Simulation summary

According to r²SCAN+U, a neutral oxygen-site vacancy (V$_\text{O}$) in Li$_5$Mn$_6$O$_{12}$ in P1 has a net moment change per monovacancy (ΔM$_{vac}$) of 0.00 Bohr magnetons. At the DFT (r2SCAN) level, the (111) surface of LiBa16Ag7Sc8O32 in I4/mmm shows a surface energy of 0.9 J m-2. At the DFT (r2SCAN) level, the Tb$_4$GaS$_3$ (100) surface in Pm-3m (remark: on the Tb2GaS side of (100), N next to Tb, H to Ga and Tb) shows a r2SCAN NH$_3$* dissociation barrier of 1.09 eV, a r2SCAN activation energy for NH$_3$ dissociation from the gas phase of 0.22 eV, a r2SCAN energy of NH$_3$ fragments coadsorbed on neighboring sites of -0.54 eV and a transition-state energy E$_{TS}$ for dissociative adsorption of NH$_3$ (r²SCAN) of 0.222 eV. According to DFT (r2SCAN), the face-centered cubic Zr (100) surface has a work function Φ of 3.9 eV. In the lab, Zr (P63/mmc) shows a work function of 4.09 eV. According to DFT (r2SCAN), Rh$_2$HfAl in Fm-3m has an E$_f$ of -1.1 eV/atom. At the band alignment in G0W0 (on r²SCAN's bands) level, the RaSr$_3$Zr$_4$O$_{12}$ (100) surface in I4mm (remark: from the mean of two faces 1.4 eV apart; the crystal distorts in a learned potential) shows a G0W0 ionization potential of 5.99 eV and a one-shot GW electron affinity at the most stable facet of 0.62 eV. According to DFT (r2SCAN), the BeZnSi$_2$As$_4$ (100) surface in I-4 has a r2SCAN molecular adsorption energy of H$_2$ of -0.06 eV. At the r²SCAN+U level, MnVO$_4$ in Cmcm shows a largest atom-resolved magnetic moment of 3.37 Bohr magnetons, a net magnetization of 0.00 T and a ferromagnetic stabilization energy relative to the lowest competing magnetic order of -41 meV per magnetic atom. At the r²SCAN+rVV10 level, In2S3 in R-3m shows a barrier height for layer gliding of 1.99 meV/Å^2. At the DFT (r2SCAN) level, the ScIrIn$_5$ (113) surface in P4/mmm shows a work function Φ of 3.9 eV. At the r²SCAN, at 300 K with vibrations level, CsCl-type NiAl shows an equilibrium volume at 300 K (r2SCAN + phonons) of 11.89 Å³ per atom. As measured, it has a volume of 11.96 Å³/atom (diffraction). According to r²SCAN+rVV10, a neutral bismuth-site vacancy (V$_\text{Bi}$) in Bi$_4$As$_2$S$_3$ in P-3m1 (Bi-rich conditions) has an energy of formation of 2.3 eV. At the r²SCAN+rVV10 level, La$_4$ThBi$_5$ in I4/m shows a total magnetic moment per atom of 0.0 Bohr magnetons per atom. According to an optimally tuned hybrid (PBE-based, with a spin-orbit correction), K$_4$Hf$_5$O$_{12}$ in P-3m1 has a calculated band gap indirectness (E$_{dir}$ − E$_g$) from the optimally tuned hybrid of 0.00 eV. At the HSE06, as a correction to r²SCAN+rVV10 level, the (001) surface of ThTe2Br2 in C2/m shows an ionization energy (HSE06) of 5.45 eV and an EA (HSE06, most stable surface) of 4.88 eV. At the r²SCAN+rVV10 level, Y3Pd2Ag3 in Cmcm shows a shear modulus of elasticity of 29 GPa and a modulus of elasticity of 79 GPa. At the RPBE level, the MgTi$_3$Co$_4$ (0001) surface in R-3m (remark: on the Co side of (0001), next to Co and Ti) shows a DFT-RPBE energy of side-by-side NH$_3$ dissociation products of -1.51 eV. According to DFT (r2SCAN), Ge$_2$ON$_2$ in Cmc2$_1$ has a crystallographic density D$_x$ of 4.55 g/cm³, an energy relative to competing phases of 4 meV/atom and a cohesive energy E$_c$ of 4.69 eV/atom. At the DFT (r2SCAN) level, NaV$_2$O$_4$ in C2/c shows a volume per atom of 12 Å³ per atom. In experiments on it, the volume is 11.58 Å³/atom (293 K, diffraction). According to DFT (r2SCAN), TiSn2O6 in P42/mnm has a shear modulus of elasticity of 104 GPa and a modulus of elasticity of 270 GPa. According to DFT (r2SCAN), BeGeN$_2$ in Pna2$_1$ has an ε$_{elec}$ from r2SCAN of 4.94. At the the study of doping limits (r²SCAN+rVV10, against HSE06's band edges) level, MgHgTe$_2$ in I-42d shows a p-type doping limit above the VBM of 0.15 eV, an upper limit of the Fermi level under n-type doping, measured down from the CBM of 0.17 eV and a higher of the two doping limits, each measured into the gap from its band edge of 0.17 eV. At the DFT (r2SCAN) level, the (100) surface of LaZn3As3 in Pnma shows a surface energy of 0.5 J m-2. According to hybrid DFT (HSE06), Zr$_7$O$_{11}$N$_2$ in P1 has a volume per atom of 12 Å³ per atom. According to DFT (PBEsol), the CoSi$_4$ (314) surface in I4/mmm (treated as non-magnetic) has a surface energy of 1.4 J m-2. At the DFT (r2SCAN) level, In$_2$TeSe$_4$ in I4/m shows a crystallographic density D$_x$ of 5.35 g/cm³, an energy relative to competing phases of 0 meV/atom and a cohesive energy E$_c$ of 2.95 eV/atom. At the DFT (r2SCAN) level, the rhombohedral BiAlO$_3$ (11-20) surface in R3c (remark: perhaps lowered by a distortion) shows a surface energy of 1.0 J m-2. According to DFT (r2SCAN), the TiNbOs (131) surface in Cmcm has a surface energy of 2.7 J m-2. At the the study of a defect (r²SCAN, against HSE06's band edges) level, C on S's site in zinc-blende BeS in F-43m shows a mid-gap defect formation energy in the most favourable chemical-potential limit of 3.80 eV. At the r²SCAN+rVV10 level, the skutterudite RhSb$_3$ (100) surface shows a surface energy of 1.1 J m-2. At the DFT (r2SCAN) level, the Pb$_2$TeSe (10-14) surface in R-3m shows a surface energy of 0.2 J m-2. At the DFT (r2SCAN) level, the ZrGe$_2$ (010) surface in Cmcm shows a surface energy of 1.4 J m-2.